Computed values

SevenNet-0 (machine-learned potential) predicts that Mo4GaCP2 (space group P-3m1) has an enthalpy of formation of -0.4 eV atom⁻¹.
PBEsol predicts that rhombohedral ordered Zn0.5Cd0.5CO3 (space group R-3) has a frequency of the lowest Γ-point optical mode (negative values denote imaginary frequencies) of 119.4 cm^-1, a one-third of the trace of the high-frequency dielectric tensor of 3.448, a directionally averaged long-wavelength refractive index of 1.857 and a birefringence n∥ − n⊥ relative to the optic axis of -0.255.
HSE06@PBE predicts that Li9P2N (space group R-3m) (+1.5% biaxial strain in the (10-10) plane) has a calculated lowest direct band-gap energy E_dir of 2.120 eV.
PET-MAD-S 1.6 (machine-learned potential) predicts that Ga2NP (space group P3m1) (remark: without LO-TO splitting) has a highest optical phonon frequency at Γ of 573 cm^-1.
Stillinger-Weber (force field) predicts that CdZnS2 (space group R3m) (-3% biaxial strain in the (0001) plane) has an elastic strain energy of 18.69 meV/atom and a mean in-plane stress σ∥ (positive = tensile) of -4.339 GPa.
PBEsol gives trigonal Mg2CdZn3Se6 (space group P3m1) a volume of 25 Å³ per atom.
Tersoff (force field) gives wurtzite GaAs (space group P6_3mc) (+3.6% uniaxial strain along [0001]) (remark: without LO-TO splitting) a highest optical phonon frequency at Γ of 342 cm^-1. Experimentally, GaAs (P63mc) has a highest zone-centre phonon of 267 cm⁻¹ (nanostructure, Raman scattering at room temperature).
PET-OMat-S (machine-learned potential) predicts that PdNiSi4 (space group R-3m) has an elastic stiffness coefficient c44 of 27.85 GPa, a Poisson's ratio νH in the Hill approximation of 0.388, a polycrystalline longitudinal sound velocity of 5.816 km/s, a transverse sound velocity vt of the polycrystalline aggregate of 2.490 km/s and a Debye temperature derived from elastic moduli of 341.0 K.
rev-vdW-DF2 gives trigonal Mn2Sb2Te5 (space group P-3m1) (+4.5% shear strain between [1-100] and [0001]) an average nearest-neighbor distance of 2.883 Å, a minimum distance from Mn to its nearest neighbors of 2.817 Å and a maximum first-shell bond length around manganese of 2.932 Å.
optB86b-vdW predicts that MnFeAl2 (space group P4/mmm) (-1% uniaxial strain along [100]) has a net magnetization of 0.6 μ_B/atom. When unstrained MnFeAl2 (alloy, Pm-3m) is measured, the saturation moment per atom is 0.4725 μB (5 K, vibrating sample magnetometry).
PBE+U gives cubic Ba4V7O16 (space group I-43m) a largest atomic spin magnetic moment of 1.770 Bohr magnetons.
PBEsol gives a two-dimensional crystal of ordered Hf0.5Zr0.25Ti0.25S2 a calculated lowest direct band-gap energy E_dir of 0.580 eV.
r²SCAN gives tetragonal LuHf2TaO8 (space group I-4) a calculated lowest direct band-gap energy E_dir of 4.442 eV.
WC predicts that Heusler MnCo2Ge has a net magnetization of 1.3 μ_B/atom. Experiment gives it a saturation moment per atom of 1.23 μB (Heusler).
rigid-ion Morse (force field) predicts that rhombohedral ordered Mg0.5Zn0.5O (space group R-3m) (remark: without LO-TO splitting) has a highest optical phonon frequency at Γ of 706 cm^-1.
PBEsol predicts that hexagonal AlCu (space group P6_3/mmc) has a volume of 15 Å³ per atom. In the lab, AlCu (C2/m) shows a volume of 14.03 Å³/atom (diffraction).
PBEsol gives tetragonal PbTiO3 (space group P4mm) (+1.5% uniaxial strain along [001]) a unit cell dimension a of 3.850 Å, a theoretical density of 7.858 g/cc, an average nearest-neighbor distance of 1.987 Å, a minimum distance from O to its nearest neighbors of 1.758 Å, a maximum first-shell bond length around oxygen of 1.966 Å and a mean ε_trans of -0.317 %. As measured, unstrained PbTiO3 (P4mm) has a density of 7.9 g/cm³ (single crystal). As measured, unstrained PbTiO3 (P4mm) has a = 3.904, c = 4.157 Å (295 K, experimental ambient value quoted from Joseph et al.).
PBE predicts that monoclinic Mg2LaTaO6 (space group C2/m) has an avg. NN distance at the Mg site (5 neighbors) of 2.051 Å.
PW91 gives tetragonal Mn6AuGaC2 (space group P4/mmm) (+0.5% biaxial strain in the (100) plane) a net magnetization of 1.5 μ_B/atom.
PBE predicts that Cu2FeSnS4 (space group I-42m) has a net magnetization of 0.5 μ_B/atom.
PBEsol predicts that ScAlN2 (space group Cm) (-0.5% biaxial strain in the (010) plane) has an electron band mass of 1.07 m_0.
PBE predicts that orthorhombic ordered Sn0.5Si0.5O2 (space group C222_1) (+2.4% uniaxial strain along [100], other dimensions held) has an average nearest-neighbor distance of 1.693 Å, a minimum distance from Si to its nearest neighbors of 1.640 Å and a maximum first-shell bond length around silicon of 1.643 Å.
MACE-MPA-0 (machine-learned potential) predicts that cubic LiAlCr4S8 (space group F-43m) has a bulk modulus K of 83 GPa.
PBEsol predicts that tetragonal Sr2AlTaO6 (space group P4/mmm) (on the lattice of Ba2AlTaO6) has an average nearest-neighbor distance of 2.119 Å and an avg. NN distance at the Sr site (12 neighbors) of 2.831 Å.